Calculated properties

PtSSe, chlorine-for-selenium substitution (ClSe) in a sheet, 1 in every 12 substituted
functional: HSE06
remark: doubtful: a missing or small moment may come from starting with too little spin, or none
calculated largest energy gap near the Fermi level: 1.946 eV
calculated ε(lowest unoccupied) − ε(highest occupied): 0.000 eV

hexagonal Sc4GaC2Bi (space group P-6m2)
functional: HSE12s
electronic DOS in a window of about ±0.4 eV centered on the Fermi energy: 0.243 states/eV per atom

ZrPdSb (space group Pnma), neutral Pd vacancy, 24-atom cell, from the pure elements
functional: r2SCAN+SOC
remark: doubtful: it includes the strain energy of another functional's geometry
defect formation enthalpy ΔHf: 0.79 eV

tetragonal Y3NbRu4 (space group P4/mmm), neutral vacant yttrium site (VY) (14-fold site), supercell size: 32 atoms, reference: pure elements
functional: r2SCAN+SOC
remark: doubtful: it includes the strain energy of another functional's geometry
defect formation enthalpy ΔHf: 4.54 eV

(1 0 0) tetragonal YRh2B2C surface (space group I4/mmm), thickness t = 7.5 Å
functional: HSE06
electronic DOS in a window of about ±0.2 eV centered on the Fermi energy: 0.214 states/eV per atom

hexagonal CoCuIn2 (space group P6/mmm), magnesium-for-indium substitution (MgIn) (next to 6 Cu), 1 in every 18 substituted
functional: PBEsol+DMFT
largest long-lived d-shell local moment in the paramagnetic state: 0.819 μ_B
max. instantaneous d moment: 1.567 μ_B

orthorhombic CuGa2AsTe2 (space group F222)
functional: PET-OMAD-S+D3(BJ) (machine-learned potential)
GH: 28.37 GPa
E_Hill: 74.03 GPa
Voigt-Reuss-Hill Poisson ratio ν_VRH: 0.305
aggregate compressional wave velocity VP: 4.103 km/s
transverse sound velocity vt of the polycrystalline aggregate: 2.174 km/s
ΘD (elastic): 248.8 K

orthorhombic Ti3Mo (space group Imma)
functional: PBEsol
ΔEf: 0.00 eV atom⁻¹

monoclinic Y2GaSnGe (space group Cm)
functional: PBEsol
electronic DOS in a window of about ±0.4 eV centered on the Fermi energy: 0.499 states/eV per atom
GH: 36.71 GPa
E_Hill: 94.72 GPa
mixing enthalpy with respect to Immm Y2GaGe2 and Immm Y2GaSn2: 19.85 meV per atom
Voigt-Reuss-Hill Poisson ratio ν_VRH: 0.290
aggregate compressional wave velocity VP: 4.409 km/s

tetragonal CaRuRhC2 (space group I-4m2)
functional: PBEsol
elastic stiffness c33: 142.3 GPa
elastic stiffness c44: 13.81 GPa
Voigt-Reuss-Hill Poisson ratio ν_VRH: 0.313

Cu2In2S3Te (space group C2), Cd substituting for Cu, 1 in 8
functional: HSE06
calculated largest energy gap near the Fermi level: 0.746 eV
calculated ε(lowest unoccupied) − ε(highest occupied): 0.000 eV

cubic GdAuCu4 (space group F-43m), neutral vacant gold site (VAu), periodic cell with 24 atoms
functional: PBEsol
mean radial displacement of the defect's first coordination shell (positive outward): 0.009 Å
largest displacement magnitude among host-lattice atoms: 0.038 Å

orthorhombic Ba2CuSn3 (space group Fmmm), neutral vacant copper site (VCu), periodic cell with 24 atoms
functional: PBEsol
electronic DOS in a window of about ±0.4 eV centered on the Fermi energy: 0.490 states/eV per atom

ScAgAs2, (101) film, about 11 Å thick (on the ordered crystal's own axes), with Li for the outermost Ag
functional: PBEsol
workfunction: 3.17 eV

ε1-Cu3Ge (space group Pmmn), (001) surface, 9.0 Å film
functional: r2SCAN+SOC
remark: doubtful: it includes the strain energy of another functional's geometry
surface formation energy: 1.02 J/m²

monoclinic Mo2SeTe3 (space group Pm), ultrathin sheet, 3L
functional: rVV10
cleaving energy: 0.44 J/m²

tetragonal lead diselenide (space group I4/mcm), zirconium-for-lead substitution (ZrPb), 1 in every 8 substituted
functional: revTPSS
remark: doubtful: it includes the strain energy of another functional's geometry
ΔE_sub: -1.50 eV

(0 0 1) orthorhombic MnSbSe2Br surface (space group Pnma), thickness t = 12.7 Å
functional: r2SCAN
remark: not the ground state
conduction band minimum below the vacuum level: 4.27 eV

tetragonal ScIrAu2 (space group P4/mmm), neutral hydrogen at an interstitial site (H_i), supercell size: 32 atoms, reference: pure elements
functional: r2SCAN
defect formation enthalpy ΔHf: 0.78 eV

α-calcium pentafluoroaluminate
functional: r2SCAN
atomic volume: 13.1 Å^3/atom
measured: volume = 13.09 Å³/atom (diffraction)

cubic titanium trialuminide
functional: HSEsol
electronic DOS in a window of about ±0.4 eV centered on the Fermi energy: 0.434 states/eV per atom

(1 0 0) orthorhombic BeGeN2 surface (space group Pna21), thickness t = 12.9 Å
functional: optB86b-vdW
conduction band minimum below the vacuum level: 4.17 eV

Heusler HfCu2Al, silver-for-copper substitution (AgCu), 1 in every 16 substituted
functional: HSE06
electronic DOS in a window of about ±0.4 eV centered on the Fermi energy: 0.253 states/eV per atom

Hf2TiC2 (space group C2/m), (010) surface, 9.2 Å film
functional: r2SCAN+SOC
electronic DOS in a window of about ±0.2 eV centered on the Fermi energy: 0.328 states/eV per atom

tetragonal La2Ir3PdAl4 (space group P-4m2), neutral aluminum-on-palladium antisite defect (AlPd), supercell size: 40 atoms, reference: pure elements
functional: r2SCAN
defect formation enthalpy ΔHf: 1.27 eV

Fe4PtNi3 (space group R3m), (11-20) surface, 3.8 Å film
functional: PBEsol
remark: doubtful: the cells may differ in a second way, such as a distortion that only some of them made, so their differences needn't come from the stated change
magnetization M: 1.73 Bohr magnetons per atom

rhombohedral Sc4PdAu2Ga (space group R-3m), indium-for-gallium substitution (InGa), 1 in every 4 substituted
functional: PBEsol
electronic DOS in a window of about ±0.4 eV centered on the Fermi energy: 0.753 states/eV per atom

(1 0 0) tetragonal HfNi7As2 surface (space group I4/mmm), thickness t = 7.4 Å
functional: LDA
calculated E_gap: 0.00 eV

(11-20) hexagonal TaWC2 surface (space group P-6m2), thickness t = 5.9 Å
functional: SOGGA
workfunction: 4.33 eV

NaTaN2 (space group R-3m)
functional: r2SCAN
lattice parameter a: 3.124 Å
lattice parameter c: 16.88 Å
mass density: 8.097 g cm⁻³
mean distance to the closest neighbouring atom: 2.205 Å
mean interatomic distance between sodium and its 6 nearest neighbouring atoms: 2.494 Å
measured: a = 3.13, c = 17.013 Å (293 K, powder X-ray diffraction)

CaCu2Al, (11-20) film, about 10 Å thick, with Si for the outermost Al
functional: vdW-DF-cx
electronic DOS in a window of about ±0.2 eV centered on the Fermi energy: 0.461 states/eV per atom

monoclinic CaZrAs2O8 (space group C2/m)
functional: r2SCAN
mean interatomic distance between arsenic and its 4 nearest neighbouring atoms: 1.696 Å